DFT (PBEsol) gives NaPSe3 (C2/m) a formation energy per atom of -0.41 eV per atom.
PET-OMat-S+D3(BJ) (machine-learned potential) gives MgZnSi2N4 (I-4) a mean atomic volume of 10.4 Å3/atom.
HSE06 hybrid DFT predicts that ZnCu₃S₄ (P-43m) (remark: doubtful) has an energy of mixing ΔE_mix (reference states: ZnS and CuS, both in space group F-43m) of 42.83 meV/atom.
OFR2 predicts that a Cl_{Te} center (site 1 of 5) in CdHg₅SeTe₅ (P1) (substitution level 1/10) (remark: doubtful: it includes the strain energy of another functional's geometry) has an energy of substitution of -0.32 eV.
optB86b-vdW predicts that YB₄ (P4/mbm) has an average DOS within approximately ±0.4 eV of the Fermi level of 0.117 states/eV per atom.
r2SCAN+SOC predicts that a (100)-oriented MgTaGe surface (P4/nmm) (thickness t = 11.9 Å) has a surface energy per unit area of 1.76 J/m^2.
HSE06 hybrid DFT gives a (010)-oriented Ga₃Al₂N₂Sb₃ surface (Cm) (thickness t = 5.7 Å) a valence band maximum below the vacuum level of 5.29 eV.
TPSSh predicts that MgSnBi₂ (I-42d) (remark: doubtful) has a computed widest gap in the density of states around EF of 0.275 eV and a computed gap between the highest occupied and lowest unoccupied levels of 0.275 eV.
r2SCAN-L gives a Li_{Pd} center in PdAl (P2₁3) (substitution level 1/16) an average DOS within approximately ±0.4 eV of the Fermi level of 0.244 states/eV per atom.
r2SCAN meta-GGA gives a Si_{Al} center (site 1 of 2) in Sc₂In₂Al₃N₇ (R-3m) (11.1% Si-doped) a lattice parameter a of 3.075 angstrom, a c of 53.16 angstrom, an average distance from the impurity site to the 6 nearest atoms of 2.016 angstrom and an atomic volume change ΔΩ/Ω0 of -0.678 %.
DFT-LDA gives an As_{Te} center in SbTeBr (P3m1) (substitution level 1/9) (remark: doubtful) an energy of substitution of 0.88 eV.
HSEsol gives the (110) surface of Pd2Ag2Al (I4/mmm) (8.2 Å film) (remark: doubtful) an average DOS within approximately ±0.2 eV of the Fermi level of 0.213 states/eV per atom.
HSE03 gives a C_{B} center in a sheet of BSe (substitution level 1/32) (remark: doubtful: differences from other cells or methods may come from unequal k-meshes, smearings or other settings) a computed widest gap in the density of states around EF of 2.213 eV, a net μ_spin per cell of 1 μB and a largest on-site spin moment of 0.185 μB.
r2SCAN meta-GGA predicts that Pb substituting for In in AgInHfS4 (Imma) (1 in 4) has a lattice parameter a of 7.496 angstrom, a unit-cell parameter b of 7.687 angstrom, a c of 11.10 angstrom, an average distance from the impurity site to the 6 nearest atoms of 2.805 angstrom and an atomic volume change ΔΩ/Ω0 of 1.567 %.
HSE06 hybrid DFT predicts that the (001) surface of InBr2 (Pnna) (10.3 Å film) has a computed VBM–CBM gap of 3.73 eV.
DFT (PBEsol) gives Ru₂CoAg (P3m1) an incompressibility of 223 GPa.
CAM-B3LYP predicts that a Cl_{S}⁰ center in Hg₃ZrS₂Cl₆ (P2₁/c) (simulation box of 48 atoms) has a net μ_spin per cell of 1 μB and a largest on-site spin moment of 0.382 μB.
r2SCAN meta-GGA predicts that NbW₅Mo₄ (P4/mmm) has a mean atomic volume of 16.0 Å3/atom.
r2SCAN+rVV10 predicts that the (11-20) surface of K2AgCoH6 (P-3m1) (11.2 Å film) has an electron affinity of 2.05 eV.
BEEF-vdW gives Li₃Cu₂O₄ (C2/m) an average DOS within approximately ±0.4 eV of the Fermi level of 0.287 states/eV per atom, a spin polarization near the Fermi level of 56.93 % and a largest on-site spin moment of 0.278 μB.
r2SCAN meta-GGA predicts that a V_{Ge}⁰ center (site 5 of 12) in ordered Sn₀.₁₂₅Ge₀.₇₅Si₀.₁₂₅ (Cm) (simulation box of 32 atoms) has an average DOS within approximately ±0.4 eV of the Fermi level of 0.127 states/eV per atom.
r2SCAN meta-GGA gives a Ti_{Hf} center in a sheet of HfZrS₂Te₂ (substitution level 1/6) a lattice parameter a of 3.799 angstrom, a unit-cell parameter b of 6.589 angstrom, a height difference Δz between the highest and lowest atoms of 3.757 angstrom, an average distance from the impurity site to the 2 nearest atoms of 2.460 angstrom and an areal strain based on area per atom of -0.838 %.
SOGGA gives an Au_{Nb} center (5-fold site) in γ-Nb₄N₃ (substitution level 1/20) an average DOS within approximately ±0.4 eV of the Fermi level of 0.428 states/eV per atom.
r2SCAN meta-GGA gives an Ir_{Mo} center (site 1 of 2) in delta-MoN (P6₃mc) (4.17% Ir-doped) a lattice parameter a of 5.742 angstrom, a c of 5.645 angstrom, an average distance from the impurity site to the 6 nearest atoms of 2.233 angstrom and an atomic volume change ΔΩ/Ω0 of 0.306 %.
r2SCAN meta-GGA gives a (010)-oriented Ag₃SF₂ surface (Immm) (thickness t = 9.8 Å) a mean nearest-neighbour distance of 2.388 angstrom, a film thickness (nucleus to nucleus) of 7.900 angstrom and a closest atom–atom distance of 2.273 angstrom.
r2SCAN+SOC gives TiCuAl₂ (Cm) an average DOS within approximately ±0.4 eV of the Fermi level of 0.609 states/eV per atom.
AM05 predicts that Co substituting for Pt in NbPtSi (Pnma) (12.5% Co) has an average DOS within approximately ±0.4 eV of the Fermi level of 0.574 states/eV per atom.
r2SCAN meta-GGA gives orthorhombic Cu2GeSe3 (Imm2) an average DOS within approximately ±0.4 eV of the Fermi level of 0.172 states/eV per atom.
SevenNet-0 (machine-learned potential) gives Hf₄IrAu (P4/mmm) a lowest optical phonon frequency at Γ (imaginary shown as negative) of 42.17 cm^-1.
DFT-LDA predicts that Cs2SnCl6 (P-3m1) has a computed VBM–CBM gap of 2.60 eV. Experimentally, Cs2SnCl6 (cubic vacancy-ordered double perovskite, Fm-3m) has an optical gap of 3.97 eV (powder, UV-visible reflectance/absorption).
HSE06 hybrid DFT gives LaRhIn (P-62m) a computed VBM–CBM gap of 0.00 eV.
HSE06 hybrid DFT gives a V_{W}⁰ center (site 2 of 2) in TiW₂MoAl₁₂ (Pmm2) (32-atom cell, μi = μi(pure element)) (remark: doubtful: it includes the strain energy of another functional's geometry) a ΔEf of 0.70 eV.